Measurements on WSeS (alloy, P63/mmc) find an optical gap of 1.77 eV (1 layer, micro-photoluminescence peak). At the DFT-HSE06 level, WSeS (No. 164) shows a calculated minimum direct band gap of 1.21 eV.
According to r2SCAN+rVV10, a (0001)-oriented WSnS2 surface (No. 194) has a surface energy σ of 0.15 J/m^2.
According to DFT-r2SCAN, W2ZrN4 (No. 9) has a ρ_calc of 10.65 g/cc, a formation energy with respect to competing phases of 28 meV per atom and a cohesive energy per atom of 6.93 eV per atom.
According to Boltzmann equation in PET-MAD, on a structure that the potential relaxed and DFT didn't, Mg2LaSbO6 (No. 146) (temperature: 300, grain: 20) has an orientationally averaged lattice thermal conductivity κ_lat with grain-boundary scattering (d = 20 nm, T = 300 K, ML potential, BTE) of 1.84 W/m-K.
At the DFT-HSE06 level, NbMn3O8 (No. 3) shows a calculated minimum direct band gap of 2.38 eV, a ρ_calc of 5.39 g/cc and a formation energy with respect to competing phases of 48 meV per atom.
According to DFT-r2SCAN, ZnMg11La (No. 12) has an average volume per atom of 23.1 Å3/atom.
According to DFT-HSE06, ilmenite-type MgGeO3 (No. 148) (temperature: 300) has a c-axis lattice thermal conductivity at 300 K from the Boltzmann transport equation with HSE06 of 13.89 W/m-K and a HSE06 gain in phonon thermal conductivity at 300 K on removing isotope scattering of 2.7 %.
When Ti4BaO9 (Pmmn) is measured, the band gap is 3.7 eV. According to DD-RSH-CAM with spin-orbit coupling, Ti4BaO9 (No. 59) has a calculated band gap of 5.61 eV.
At the r2SCAN+rVV10 level, Be3GeP2Te2 (No. 115) shows a bulk elastic modulus of 76 GPa.
According to DFT-r2SCAN, AlNiSi (No. 46) has a photon-energy span of the hyperbolic band of 0.00 eV, a chroma √(a*² + b*²) of 3, a lightness L* of 77, an a* (+ red, − green) of -2, a b* (yellowness/blueness) of -2 and a lowest principal plasma energy of 5.53 eV.
When Sc2O3 (Ia-3) is measured, the formation enthalpy is -1906.7 kJ/mol (298 K). At the DFT-r2SCAN level, Sc2O3 (No. 12) (spin polarisation off) shows a formation energy from the elements of -3.78 eV per atom.
According to DFT-r2SCAN, Na3LiMg4Al2P6O24 (No. 9) has an average volume per atom of 9.8 Å3/atom.
According to DFT-r2SCAN, Nb3LaO8 (No. 38) has a ρ_calc of 5.67 g/cc, a formation energy with respect to competing phases of 61 meV per atom, a cohesive energy per atom of 6.88 eV per atom and a D(E_F) of 0.11 per eV per atom.
At the a fit to the RPA's screening (on r2SCAN's bands) level, Al3AsSe3 (No. 160) shows a range-separation parameter of 1.19 Å⁻¹.
According to DFT-r2SCAN, GdAlB2O6 (No. 72) has a bulk elastic modulus of 128 GPa.
According to r2SCAN+rVV10, SiPF7 (No. 198) has a formation energy from the elements of -3.00 eV per atom.